First-principles data

MACE-MPA-0 (machine-learned potential) run on Ba2ZnAsBi in Cmc21 finished: lowest Γ-point phonon frequency excluding acoustic modes (imaginary reported as negative) = 30.62 1/cm
MACE-MPA-0 (machine-learned potential) run on PtTe2 (platinum ditelluride) in Pa-3 (remark: doubtful: it includes the strain energy of another functional's geometry) finished: E − E_1T = 136.3 meV atom⁻¹
HSE06 run on SnPtLi in F-43m (remark: without LO-TO splitting) finished: maximum zone-center phonon frequency (no LO-TO splitting) = 329 1/cm
GW (G₀W₀@HSE06) run on Be2Sn2P3Sb in C2, on the lattice of Be2Sn2P3As finished: calculated band-gap energy = 1.04 eV
HSE06 run on InTi4SiC2 in P-6m2 finished: lowest Γ-point phonon frequency excluding acoustic modes (imaginary reported as negative) = 85.17 1/cm
MACE-MPA-0+D3(BJ) (machine-learned potential) run on Sr2SiGeH12 in R-3m, under biaxial strain of -1.2% in the (0001) plane finished: strain energy E_s = 0.778 meV atom⁻¹, average in-plane stress (σ_xx + σ_yy)/2 (tensile > 0) = -1.053 GPa
HSE06 run on HgBr3 in C2 finished: calculated band-gap energy = 3.04 eV
PBEsol run on CoOsZr2 in R-3m, under biaxial strain of -3% in the (110) plane (remark: not the ground state) finished: magnetic moment per atom = 0.00 μB per atom
vdW-DF-cx run on CoGeO3 in Cmcm (remark: not the ground state; doubtful: it includes the strain energy of another functional's geometry) finished: heat of formation = -1.25 eV atom⁻¹
SCAN+rVV10 run on MgPbS2 in I-42d finished: conduction-band effective mass = 0.51 m_e
r2SCAN run on SnOsNbLi in F-43m finished: compression modulus = 178 GPa
r2SCAN run on InLa3N2 in P63/mmc finished: electronic density of states near the Fermi level (within about 0.4 eV) = 0.628 states/eV per atom
r2SCAN+rVV10 run on C4H8N2O2Se in P-1, +3% [010] uniaxial strain, lateral dimensions fixed finished: calculated band-gap energy = 2.63 eV
r2SCAN run on Ga2Cu2SeTe3 in Fmm2 finished: calculated band-gap energy = 0.00 eV
r2SCAN run on perovskite NbSrNO2 finished: compression modulus = 186 GPa
r2SCAN run on Al3MgBa in I-4m2 finished: compression modulus = 48 GPa
r2SCAN run on Cu6Ge in R-3m finished: electronic density of states near the Fermi level (within about 0.2 eV) = 0.276 states/eV per atom
PBEsol run on RhHf3 in Cmcm finished: heat of formation = -0.35 eV atom⁻¹
PBEsol run on L12 Pt3Sn in Pm-3m finished: power reflection coefficient at 589 nm = 62.38 %, index of refraction n for 589 nm light = 4.657, optical constant k at λ = 589 nm = 4.184, optical constant k at λ = 193 nm = 2.135
PBEsol run on hexagonal NiMg2, [11-20]–[1-100] shear strain: +0.75% finished: electronic density of states near the Fermi level (within about 0.4 eV) = 0.499 states/eV per atom, strain energy E_s = 0.118 meV atom⁻¹, shearing stress = 0.306 GPa
rVV10 run on C10H16N2Se2 in P-1, at 1 gigapascals (remark: doubtful) finished: conduction-band effective mass = 2.37 m_e
rVV10 run on ScI3 (scandium triiodide) in Cmcm finished: relative total energy (P63/m phase taken as zero) = -27.93 meV atom⁻¹
MS1 run on Hf2GeSiO8 in P2/m, lattice fixed to that of Hf2SnSiO8 finished: reciprocal of the direction-averaged inverse hole effective mass = 1.832 m_e
HSE12s run on Ga2TeSe in P-3m1, at 2 gigapascals finished: calculated band-gap energy = 1.05 eV; vs observed: GaTe0.5Se0.5 (alloy, monoclinic, C2/m): band gap 1.8 eV (nanostructure, photoluminescence)
SevenNet-l3i5 (machine-learned potential) run on vysotskite (palladium(II) sulfide) finished: heat of formation = -0.36 eV atom⁻¹; vs observed: formation enthalpy -75 kJ/mol
BEEF-vdW run on In2Cu3 in Cmce finished: electronic density of states near the Fermi level (within about 0.2 eV) = 0.321 states/eV per atom
LDA run on AuAlO2 in I-42d finished: heat of formation = -1.89 eV atom⁻¹
r2SCAN run on Cd2AsCl in R3m finished: heat of formation = -0.51 eV atom⁻¹
r2SCAN run on CdHg3MgSe5 in Imm2 finished: longest Cd bond length in the first coordination shell = 2.658 Å
r2SCAN run on CaF2-type nickel disilicide, under biaxial strain of +1.5% in the (001) plane finished: lowest Γ-point phonon frequency excluding acoustic modes (imaginary reported as negative) = 310.0 1/cm
PBEsol run on NiPt3Co2Fe6 in Amm2, under biaxial strain of +0.75% in the (100) plane finished: a = 3.513 Å, lattice parameter b = 5.286 Å, c-axis lattice parameter = 15.78 Å, density = 12.44 g/cm³, nearest-neighbor distance averaged over all atoms = 2.495 Å, shortest center-to-vertex distance in the Fe coordination polyhedron = 2.413 Å
r2SCAN run on Hf4Zn2Cd5 in P2/m, on the lattice of Hf4Zn2In5 finished: calculated band-gap energy = 0.00 eV